Calculated properties

Rb(H2SeO3)(HSeO3) [P212121], on the r2SCAN structure by r2SCAN with independent particles and HSE06's gap, where absorption reaches 1 per μm (remark: by direct transitions alone, 0.08 eV above the indirect gap) → calculated optical (excitonic) gap 5.71 eV [measured: optical gap 4.84 eV (single crystal, 293 K, optical absorption edge)]
magnesium oxide [No. 225], structure relaxed at the r²SCAN level by r2SCAN with independent particles and r2SCAN's gap, where absorption reaches 1 per μm → calculated optical (excitonic) gap 5.69 eV [measured: band gap 7.7 eV (approximate)]
EuCdGeS4 [Ama2], on the r2SCAN structure by r2SCAN with independent particles and HSE06's gap, where absorption reaches 1 per μm → calculated optical (excitonic) gap 2.17 eV [measured: band gap 2.5 eV (orthorhombic)]
thallium bismuth telluride [No. 166], at the r2SCAN+rVV10 geometry by r2SCAN+rVV10 with independent particles and HSE06's gap, where absorption reaches 1 per μm → calculated optical (excitonic) gap 1.07 eV
palladium(II) selenide [No. 135], structure relaxed at the r²SCAN level by r2SCAN with independent particles and HSE06's gap, where absorption reaches 1 per μm (remark: by direct transitions alone, 0.10 eV above the indirect gap) → calculated optical (excitonic) gap 1.02 eV [measured: PdSe (B34, P42/m): band gap 0.2 eV (polycrystal, thermal gap, n-type)]
zinc telluride [No. 216], at the r2SCAN+rVV10 geometry by G0W0 and the Wannier-Mott model, for the lowest exciton, which may be dark or indirect (remark: with the binding by the Wannier–Mott model) → calculated optical (excitonic) gap 2.62 eV [measured: band gap 2.3 eV (bulk)]
Ru2Ge3 [P-4c2], on the r2SCAN structure by r2SCAN with independent particles and HSE06's gap, where absorption reaches 1 per μm → calculated optical (excitonic) gap 1.50 eV [measured: band gap 0.34 eV (high-temperature, thermal gap)]
alpha-tellurium dioxide, structure relaxed at the r²SCAN level by G0W0 and the Bethe-Salpeter equation, for the lowest exciton, which may be dark or indirect → calculated optical (excitonic) gap 4.10 eV [measured: band gap 3.58 eV (powder, 295 K, diffuse reflectance)]
AgBiP2Se6 [No. 148], at the r2SCAN+rVV10 geometry by r2SCAN+rVV10 with independent particles and HSE06's gap, where absorption reaches 1 per μm → calculated optical (excitonic) gap 2.23 eV [measured: band gap 1.44 eV (single crystal, optical transmission)]
indium(I) iodide [No. 63], at the r2SCAN+rVV10 geometry by r2SCAN with spin-orbit coupling, by independent particles and with the shift to HSE06's gap, where absorption reaches 1 per μm (remark: by direct transitions alone, 0.22 eV above the indirect gap) → calculated optical (excitonic) gap 1.59 eV
zinc disulfide [No. 205], structure relaxed at the r²SCAN level by r2SCAN with independent particles and HSE06's gap, where absorption reaches 1 per μm (remark: by direct transitions alone, 0.65 eV above the indirect gap) → calculated optical (excitonic) gap 3.15 eV [measured: band gap 2.7 eV]
Ga2SnGeS6 [Fdd2], on the r2SCAN+rVV10 structure by G0W0 and the Wannier-Mott model, for the lowest exciton, which may be dark or indirect (remark: with the binding by the Wannier–Mott model) → calculated optical (excitonic) gap 2.42 eV
magnesium aluminate spinel [No. 227], structure relaxed at the r²SCAN level by r2SCAN with independent particles and HSE06's gap, where absorption reaches 1 per μm → calculated optical (excitonic) gap 7.19 eV
Ag2RbS4Sb [No. 154], at the r2SCAN+rVV10 geometry by r2SCAN+rVV10 with independent particles and HSE06's gap, where absorption reaches 1 per μm (remark: by direct transitions alone, 0.17 eV above the indirect gap) → calculated optical (excitonic) gap 1.90 eV
Rh2S3 [Pbcn], on the r2SCAN structure by r2SCAN with independent particles and HSE06's gap, where absorption reaches 1 per μm → calculated optical (excitonic) gap 1.58 eV [measured: band gap 0.8 eV (300 K, thermal activation)]
rock-salt LiCl [Fm-3m], on the r2SCAN structure by r2SCAN with independent particles and HSE06's gap, where absorption reaches 1 per μm → calculated optical (excitonic) gap 7.79 eV [measured: band gap 9.4 eV (rock salt, mostly low-temperature values)]
CuRb2S4V [No. 70], at the r2SCAN+rVV10 geometry by G0W0 and the Bethe-Salpeter equation, for the lowest exciton, which may be dark or indirect (remark: estimated for the indirect exciton, with the direct one at 1.58 eV) → calculated optical (excitonic) gap 1.32 eV
CdCs2Se8Sn3 [No. 19], at the r2SCAN+rVV10 geometry by r2SCAN+rVV10 with independent particles and HSE06's gap, where absorption reaches 1 per μm → calculated optical (excitonic) gap 2.10 eV [measured: band gap 2.16 eV (orthorhombic)]
Cd4I3P2 [No. 61], at the r2SCAN+rVV10 geometry by G0W0 and the Wannier-Mott model, for the lowest exciton, which may be dark or indirect (remark: with the binding by the Wannier–Mott model) → calculated optical (excitonic) gap 2.45 eV
YCd4O(BO3)3 [Cm], on the r2SCAN structure by G0W0 and the Bethe-Salpeter equation, for the lowest exciton, which may be dark or indirect (remark: estimated for the indirect exciton, with the direct one at 4.08 eV) → calculated optical (excitonic) gap 3.93 eV
AsNb2Rb3Se11 [No. 9], at the r2SCAN+rVV10 geometry by G0W0 and the Bethe-Salpeter equation, for the lowest exciton, which may be dark or indirect (remark: estimated for the indirect exciton, with the direct one at 1.88 eV) → calculated optical (excitonic) gap 1.83 eV
scheelite-type barium molybdate [No. 88], structure relaxed at the r²SCAN level by G0W0 and the Bethe-Salpeter equation, for the lowest exciton, which may be dark or indirect → calculated optical (excitonic) gap 4.53 eV [measured: band gap 4.43 eV (Urbach fit of absorption edge)]
AsS2Tl [No. 14], at the r2SCAN+rVV10 geometry by G0W0 and the Wannier-Mott model, for the lowest exciton, which may be dark or indirect (remark: estimated for the indirect exciton, with the direct one at 2.49 eV, and with the binding by the Wannier–Mott model) → calculated optical (excitonic) gap 2.31 eV [measured: band gap 1.8 eV (lorandite)]
Al2Mg3O12Si3 garnet, structure relaxed at the r²SCAN level by r2SCAN with independent particles and HSE06's gap, where absorption reaches 1 per μm → calculated optical (excitonic) gap 7.71 eV [measured: band gap 8.7 eV (pyrope, 300 K, normal-incidence specular reflectance)]
perovskite rubidium manganese fluoride, at the r2SCAN+U geometry by r2SCAN+U with independent particles and HSE06's gap, where absorption reaches 1 per μm (remark: by direct transitions alone, 1.35 eV above the indirect gap) → calculated optical (excitonic) gap 6.84 eV
wurtz-kesterite Li2Se4SnZn, structure relaxed at the r²SCAN level by G0W0 and the Wannier-Mott model, for the lowest exciton, which may be dark or indirect (remark: with the binding by the Wannier–Mott model) → calculated optical (excitonic) gap 3.01 eV [measured: band gap 1.87 eV (monoclinic)]
cubic potassium tantalate, structure relaxed at the r²SCAN level by r2SCAN with spin-orbit coupling, by independent particles and with the shift to HSE06's gap, where absorption reaches 1 per μm (remark: by direct transitions alone, 0.65 eV above the indirect gap) → calculated optical (excitonic) gap 4.08 eV [measured: band gap 3.5 eV (powder, diffuse reflectance)]
Br2Hg3Se2 [No. 12], at the r2SCAN+rVV10 geometry by G0W0 and the Wannier-Mott model, for the lowest exciton, which may be dark or indirect (remark: estimated for the indirect exciton, with the direct one at 2.75 eV, and with the binding by the Wannier–Mott model) → calculated optical (excitonic) gap 2.62 eV [measured: band gap 2.22 eV (direct)]
orthorhombic perovskite silver niobate [No. 57], structure relaxed at the r²SCAN level by G0W0 and the Bethe-Salpeter equation, for the lowest exciton, which may be dark or indirect (remark: estimated for the indirect exciton, with the direct one at 3.11 eV) → calculated optical (excitonic) gap 3.03 eV [measured: band gap 2.8 eV (polycrystal, UV-vis absorption)]
yttrium platinum antimonide [No. 216], structure relaxed at the r²SCAN level by r2SCAN with independent particles and HSE06's gap, where absorption reaches 1 per μm → calculated optical (excitonic) gap 0.85 eV [measured: band gap 0.16 eV (high-temperature resistivity)]
potassium nonahydridorhenate [No. 189], structure relaxed at the r²SCAN level by G0W0 and the Bethe-Salpeter equation, for the lowest exciton, which may be dark or indirect → calculated optical (excitonic) gap 6.36 eV
rock-salt neodymium nitride, structure relaxed at the r²SCAN level by r2SCAN with independent particles and HSE06's gap, where absorption reaches 1 per μm (remark: by direct transitions alone, 0.13 eV above the indirect gap; 4f levels left out) → calculated optical (excitonic) gap 0.71 eV